Simulation summary

| compound | space group | lab value | theory | remark | result |
|---|---|---|---|---|---|
| AlTe (aluminium monotelluride) | P6_3/mmc | - | HSE06+D3 | - | computed minimum vertical gap between the valence and conduction bands 2.60 eV; D_calc 4.36 g/cm^3; energy relative to the most stable decomposition products 16 meV/atom |
| LiNd4AgO8 | Cmmm | - | HSE06 | 4f levels left out | computed minimum vertical gap between the valence and conduction bands 2.47 eV; computed SOC-corrected band gap 2.26 eV |
| marcasite-type ruthenium ditelluride | Pnnm | - | HSE06 | - | computed minimum vertical gap between the valence and conduction bands 1.71 eV |
| LiYS2 | R-3m | - | HSE06 | - | computed minimum vertical gap between the valence and conduction bands 4.01 eV |
| Y2CO | R-3m | - | HSE06 | - | computed minimum vertical gap between the valence and conduction bands 0.62 eV |
| AlGeTe | R-3m | - | HSE06 | - | computed minimum vertical gap between the valence and conduction bands 1.28 eV |
| potassium silver niobium selenide (KAg2NbSe4) | Ama2 | - | HSE06 | - | computed minimum vertical gap between the valence and conduction bands 2.16 eV |
| CdZnGe2P4 | P2_12_12 | - | HSE06 | - | computed minimum vertical gap between the valence and conduction bands 1.97 eV; D_calc 4.36 g/cm^3; energy relative to the most stable decomposition products 6 meV/atom |
| Na-Li-Bi compound NaLi2Bi | Fm-3m | - | HSE06 | - | computed minimum vertical gap between the valence and conduction bands 1.13 eV |
| Mg3NiO4 | Pm-3m | - | HSE06 | - | computed minimum vertical gap between the valence and conduction bands 5.49 eV |
| Ba9Nb2O(CN2)N8 | P-1 | - | HSE06 | - | computed minimum vertical gap between the valence and conduction bands 2.80 eV; computed SOC-corrected band gap 2.76 eV |
| MgHg2CdSe4 | I-42m | - | HSE06 | - | computed minimum vertical gap between the valence and conduction bands 1.09 eV; D_calc 6.21 g/cm^3; energy relative to the most stable decomposition products 8 meV/atom |
| calcium chromium nitride (Ca5CrN5) | C2/m | - | HSE06 | - | computed minimum vertical gap between the valence and conduction bands 0.78 eV |
| Be2SnSiSb4 | I-4 | - | HSE06 | - | computed minimum vertical gap between the valence and conduction bands 1.04 eV |
| AlSiCN | P3m1 | - | HSE06 | - | computed minimum vertical gap between the valence and conduction bands 5.38 eV |
| silver cadmium indium sulfide (AgCdInS3) | C222_1 | - | HSE06 | - | computed minimum vertical gap between the valence and conduction bands 1.64 eV; D_calc 4.77 g/cm^3; energy relative to the most stable decomposition products 3 meV/atom |
| Ga2SiTe | I-42d | - | HSE06 | - | computed minimum vertical gap between the valence and conduction bands 1.57 eV; computed SOC-corrected band gap 1.29 eV |
| Ti3SnO8 | Immm | - | HSE06 | - | computed minimum vertical gap between the valence and conduction bands 3.44 eV; D_calc 5.03 g/cm^3; energy relative to the most stable decomposition products 50 meV/atom |
| WSbAsO6 | Amm2 | - | HSE06 | - | computed minimum vertical gap between the valence and conduction bands 3.58 eV; D_calc 6.24 g/cm^3; energy relative to the most stable decomposition products 35 meV/atom |
| Mg3TeO6 (magnesium orthotellurate) | R-3 | density 4.45 g/cm³ (single crystal, X-ray density, X-ray diffraction) | r2SCANh | - | computed minimum vertical gap between the valence and conduction bands 5.30 eV; computed SOC-corrected band gap 5.06 eV; D_calc 4.51 g/cm^3; energy relative to the most stable decomposition products -50 meV/atom |
| Sr6CaSn(BO3)6 | R-3 | - | HSE06 | - | computed minimum vertical gap between the valence and conduction bands 5.95 eV; D_calc 4.23 g/cm^3; energy relative to the most stable decomposition products -2 meV/atom |
| Ba2InSbSe5 | Cmc21 | - | HSE06 | - | computed minimum vertical gap between the valence and conduction bands 2.03 eV |
| BaMgF4 | Cmc21 | optical gap 9.5 eV (absorption onset from transmission and excitation spectra) | r2SCAN | - | computed minimum vertical gap between the valence and conduction bands 8.03 eV |
| calcium zirconium oxide (Ca6ZrO8) | Fm-3m | - | HSE06 | - | computed minimum vertical gap between the valence and conduction bands 5.78 eV; computed SOC-corrected band gap 5.75 eV; D_calc 3.51 g/cm^3; energy relative to the most stable decomposition products 6 meV/atom |